Computed values

garnet-type CGGG | r2SCANh | computed band gap 4.98 eV
LiSb₄Se₇ in P3̄m1 | r2SCAN+rVV10 | density 5.70 g/cm³ | energy above competing phases 26 meV/atom | cohesive energy 3.04 eV/atom | states at Fermi level 0.30 per eV per atom
Ba₂NiZn intermetallic in R3m | r2SCAN+rVV10 | formation energy -0.09 eV/atom
zinc scandium oxide Zn₂Sc₂O₅ in R3m | HSE06 | computed band gap 4.25 eV
Tl₂Cu₃(SeO₃)₆ in P1̄ | r2SCAN+U | largest atomic moment 0.72 μB | magnetisation 0.00 T | lead of parallel spins over the best other order -15 meV per magnetic atom
orthorhombic palladium diselenide | HSE06+D3 | volume 20.9 Å³/atom [experiment: volume = 21.20 Å³/atom (diffraction)]
Ag2HgSnTe4 in I-4, (001) surface | r2SCAN | surface energy 0.24 J/m2
calcium ruthenium oxide Ca₂Ru₂O₇ in Fd3̄m | r2SCAN | shear modulus 95 GPa | Young's modulus 240 GPa
orthorhombic perovskite lanthanum gallium oxide | a photodiode's simulation (drift-diffusion, with HSE06's gap and AMSET on r2SCAN's bands) | bandwidth-efficiency product 0.00 GHz | quantum efficiency at 266 nm 0.00 %
tantalum germanide TaGe in P2₁3 | r2SCAN | formation energy -0.32 eV/atom
lead manganese oxide PbMn₂O₆ in P3̄1m | HSE06 | volume 10.5 Å³/atom
hafnium tantalum nitride HfTaN in P4/nmm, (111) surface | PBEsol | work function 3.20 eV
filled skutterudite CaFe₄Sb₁₂(111) surface | r2SCAN | surface energy 0.86 J/m2
barium copper oxide Ba₃Cu₂O₅ in Immm | Boltzmann equation in the hybrid HSE06 (remark: without scattering by spins) | ratio of the best direction's lattice thermal conductivity to the worst's at 300 K by the Boltzmann equation in HSE06 1.42 | lattice thermal conductivity in its worst direction at 300 K by the Boltzmann equation in HSE06 3.74 W/(m K) | mean lattice thermal conductivity in HSE06 at 300 K 4.47 W/(m K)
Cr8Re in I4/mmm | r2SCAN | volume 12.8 Å³/atom
Zr₂SeS₅ in Pm | at 0 K, r2SCAN+rVV10 | largest clamped Pockels coefficient r 6.79 pm/V | largest clamped n³r 159.6 pm/V | clamped n³r over the permittivity along the field in the best direction 15.76 pm/V